Simulation summary

* chalcopyrite CuAlSe2 (I-42d), +0.5% uniaxial strain along [001]: DFT (PBEsol) volume 21.4 Å³/atom; vs measured: unstrained CuAlSe2 (I-42d): volume = 21.54 Å³/atom (diffraction)
* rhombohedral Fe4Ga3Mg (R-3m), pressurized to 8 GPa: r2SCAN meta-GGA density of states within about 0.2 eV of the Fermi level 1.034 states/eV per atom, spin polarisation near the Fermi level -69.83 %, largest spin moment on one atom 2.320 μB